{"compound": "Fe2PtPd", "space_group": "Pmmm, no. 47", "method": "EAM (force field)", "V/N [Å³/atom]": 13.0}
{"compound": "half-Heusler NiZnSb", "method": "MACE-MPA-0 (machine-learned potential)", "V/N [Å³/atom]": 17.7}
{"compound": "Li2HgI4", "space_group": "P-42m, no. 111", "method": "DFT (PBE)", "V/N [Å³/atom]": 38.4}
{"compound": "Nb6Fe7", "space_group": "R-3m, no. 166", "method": "DFT (PBEsol)", "V/N [Å³/atom]": 13.5}
{"compound": "W2GeSi3", "space_group": "Amm2, no. 38", "method": "r2SCAN meta-GGA", "V/N [Å³/atom]": 13.8}
{"compound": "Zn6MoWN8", "space_group": "Pm, no. 6", "method": "DFT (PBEsol)", "V/N [Å³/atom]": 12.0}
{"compound": "WC-type NbN", "method": "DFT (PBEsol)", "V/N [Å³/atom]": 10.7, "experiment": "volume 10.44 Å³/atom (diffraction)"}
{"compound": "rock-salt PbSe", "method": "MACE-MPA-0 (machine-learned potential)", "V/N [Å³/atom]": 30.2, "experiment": "volume 28.71 Å³/atom (diffraction)"}
{"compound": "SnGe4STe4", "space_group": "R3m, no. 160", "method": "DFT (PBE)", "V/N [Å³/atom]": 27.7}
{"compound": "Cd4SeS3", "space_group": "P-43m, no. 215", "method": "Stillinger-Weber (force field)", "V/N [Å³/atom]": 25.5}
{"compound": "Na3AsSe4", "space_group": "P-421c", "method": "DFT (PBE)", "V/N [Å³/atom]": 25.8}
{"compound": "SrMgF4", "space_group": "P4/mmm, no. 123", "method": "PBE+D3(BJ)", "V/N [Å³/atom]": 13.5, "experiment": "SrMgF4 (P21): volume 13.20 Å³/atom (150 K, diffraction)"}
{"compound": "CoNiAl2", "space_group": "P21, no. 4", "method": "MEAM (force field)", "V/N [Å³/atom]": 12.5}
{"compound": "MgGeCSe", "space_group": "Pmm2, no. 25", "method": "r2SCAN meta-GGA", "V/N [Å³/atom]": 18.1}
{"compound": "anatase TiO2", "space_group": "I41/amd", "method": "SevenNet-0 (machine-learned potential)", "V/N [Å³/atom]": 11.7, "experiment": "volume 11.36 Å³/atom (diffraction)"}
{"compound": "In6P4SbAs", "space_group": "Pm", "method": "DFT (PBEsol)", "V/N [Å³/atom]": 27.3}
{"compound": "CeAgZnAs2", "space_group": "P3m1, no. 156", "method": "PET-OMat-S (machine-learned potential)", "V/N [Å³/atom]": 22.4}
{"compound": "KWO3", "space_group": "Pm-3m", "method": "DFT (PBEsol)", "V/N [Å³/atom]": 12.0}
{"compound": "L12 Ag3Au", "space_group": "Pm-3m", "method": "PET-OMat-S (machine-learned potential)", "V/N [Å³/atom]": 17.8}
{"compound": "NiAl5", "space_group": "P2/m, no. 10", "method": "EAM (force field)", "V/N [Å³/atom]": 14.7}
{"compound": "Cs2SnGeBr4Cl2", "space_group": "Pmmm, no. 47", "method": "PET-OMat-S (machine-learned potential)", "V/N [Å³/atom]": 36.7}
{"compound": "Ti2V2Mn2FeCo", "space_group": "P4mm, no. 99", "method": "SevenNet-0 (machine-learned potential)", "V/N [Å³/atom]": 12.4}
{"compound": "SnSi", "space_group": "I-4m2", "method": "rSCAN", "V/N [Å³/atom]": 21.4}
{"compound": "LiSc", "space_group": "P4/nmm, no. 129", "method": "MACE-MPA-0 (machine-learned potential)", "V/N [Å³/atom]": 22.3}
{"compound": "SnHf2O6", "space_group": "C222, no. 21", "method": "MACE-MPA-0 (machine-learned potential)", "V/N [Å³/atom]": 24.7}
{"compound": "GeI2", "space_group": "R-3m, no. 166", "method": "DFT-LDA", "V/N [Å³/atom]": 33.9, "experiment": "GeI2 (P-6m2): volume 32.94 Å³/atom (diffraction)"}
{"compound": "NaBiSSe", "space_group": "Pmn21", "method": "SevenNet-0 (machine-learned potential)", "V/N [Å³/atom]": 25.3}
{"compound": "In2Ga2As3P", "space_group": "Fmm2, no. 42", "method": "DFT (PBEsol)", "V/N [Å³/atom]": 24.6}
{"compound": "M'-YTaO4", "space_group": "P2/c", "method": "DFT (PBEsol)", "V/N [Å³/atom]": 12.1, "experiment": "volume 12.25 Å³/atom (diffraction)"}
{"compound": "CaZnBr4", "space_group": "C2/m, no. 12", "method": "PET-OMAD-S+D3(BJ) (machine-learned potential)", "V/N [Å³/atom]": 26.3}
{"compound": "Ga4Al4N2As5P", "space_group": "Cm, no. 8", "method": "DFT (PBE)", "V/N [Å³/atom]": 19.4}
{"compound": "Pd2SiGe", "space_group": "Pmc21, no. 26", "method": "DFT (PBEsol)", "V/N [Å³/atom]": 15.2}